Calculated properties

Crystal	Symmetry	Functional	Remark	Result	observed
Th3AsN3	R-3	HSE06	-	calculated minimum direct band gap 1.09 eV; calculated fundamental gap including spin–orbit effects 1.00 eV; calculated direct band gap with SOC 1.06 eV	-
CdFr2Br2Cl2	I4/mmm	HSE06	-	calculated minimum direct band gap 4.25 eV; calculated fundamental gap including spin–orbit effects 3.86 eV; calculated direct band gap with SOC 4.02 eV	-
CoCa3N3	P63/m	HSE06	-	calculated minimum direct band gap 2.11 eV	-
stannite CFTS	-	GW (G0W0 from r2SCAN)	-	calculated minimum direct band gap 1.01 eV; calculated fundamental gap including spin–orbit effects 0.62 eV; VBM quasiparticle weight Z 0.61; Z(CBM) 0.72	band gap 1.32 eV (tetragonal stannite, powder, UV-Vis-NIR absorption), band gap 1.5 eV
ScIn3S6	R3	GW (G0W0 from r2SCAN)	-	calculated minimum direct band gap 2.53 eV; VBM quasiparticle weight Z 0.75; Z(CBM) 0.79; calculated fundamental gap including spin–orbit effects 2.38 eV; calculated direct band gap with SOC 2.51 eV	-
PuPm2Sr3N6	C2/m	HSE06	4f levels left out	calculated minimum direct band gap 1.54 eV	-
CsSmMnBr6	P312	HSE06	4f levels left out	calculated minimum direct band gap 4.72 eV	-
C12H8Eu2N4O14	C2/c	HSE06	-	calculated minimum direct band gap 2.63 eV	-
V2CeK3O8	P-3m1	HSE06	-	calculated minimum direct band gap 2.57 eV	-
C3H12BN	P21/c	HSE06	-	calculated minimum direct band gap 7.63 eV; calculated fundamental gap including spin–orbit effects 7.63 eV	-
C6H10Cl2Cu2N2O2	C2/c	HSE06	-	calculated minimum direct band gap 4.28 eV; calculated fundamental gap including spin–orbit effects 4.24 eV	-
(NH4)(N3)	Pmna	HSE06	-	calculated minimum direct band gap 5.69 eV; calculated fundamental gap including spin–orbit effects 5.53 eV	-
NaAcF4	P4/mmm	r2SCAN	-	calculated minimum direct band gap 7.28 eV; calculated fundamental gap including spin–orbit effects 6.98 eV	-
MnSr2TlCl8	P2/m	HSE06	-	calculated minimum direct band gap 1.02 eV; calculated fundamental gap including spin–orbit effects 1.00 eV	-
PuY2K3O6	C2/m	HSE06	-	calculated minimum direct band gap 2.85 eV	-
HgRb2I2Cl2	P21/m	r2SCAN+rVV10	-	calculated minimum direct band gap 2.70 eV; calculated fundamental gap including spin–orbit effects 2.52 eV	-
Fr2SiTe3	C2/m	r2SCAN+rVV10	-	calculated minimum direct band gap 1.48 eV; calculated fundamental gap including spin–orbit effects 1.35 eV; calculated direct band gap with SOC 1.38 eV	-
Fe2SrI8	C2/m	HSE06	-	calculated minimum direct band gap 2.14 eV; calculated fundamental gap including spin–orbit effects 2.05 eV	-
PuLi2SbS4	P2/m	HSE06	-	calculated minimum direct band gap 1.68 eV	-
half-Heusler PtDySb	-	HSE06	4f levels left out	calculated minimum direct band gap 0.77 eV	-
dysprosium disilicate	P-1	HSE06	4f levels left out	calculated minimum direct band gap 6.61 eV	-
BiLaSrBaO6	P-1	HSE06	-	calculated minimum direct band gap 3.79 eV; calculated fundamental gap including spin–orbit effects 3.49 eV; calculated direct band gap with SOC 3.83 eV	-
Sm3CoGaS7	P63	HSE06	4f levels left out	calculated minimum direct band gap 1.97 eV	-
Cs2RbPuCl6	P21/c	HSE06	-	calculated minimum direct band gap 3.77 eV	-
Nb2Te6I	P21/c	HSE06	-	calculated minimum direct band gap 1.03 eV; calculated fundamental gap including spin–orbit effects 0.93 eV; calculated direct band gap with SOC 0.93 eV	-
MnCmTeO6	C2/c	r2SCAN+U	-	calculated minimum direct band gap 1.49 eV; calculated fundamental gap including spin–orbit effects 1.40 eV	-
ZrCrCuS4	Cm	HSE06	-	calculated minimum direct band gap 1.66 eV	-
antimony pentafluoride	C2/c	HSE06	-	calculated minimum direct band gap 6.44 eV; calculated fundamental gap including spin–orbit effects 6.31 eV; calculated direct band gap with SOC 6.45 eV	-
Mg3K4H10	I4/mmm	HSE06	-	calculated minimum direct band gap 4.80 eV; calculated fundamental gap including spin–orbit effects 4.12 eV	-
FrNiTiOF5	Imma	HSE06	-	calculated minimum direct band gap 4.59 eV; calculated fundamental gap including spin–orbit effects 4.53 eV	-
Sr2OBr2	Ibam	HSE06	-	calculated minimum direct band gap 4.80 eV; calculated fundamental gap including spin–orbit effects 4.78 eV	-
GaFe2BiO6	C2/c	HSE06	-	calculated minimum direct band gap 3.52 eV; calculated fundamental gap including spin–orbit effects 3.13 eV	-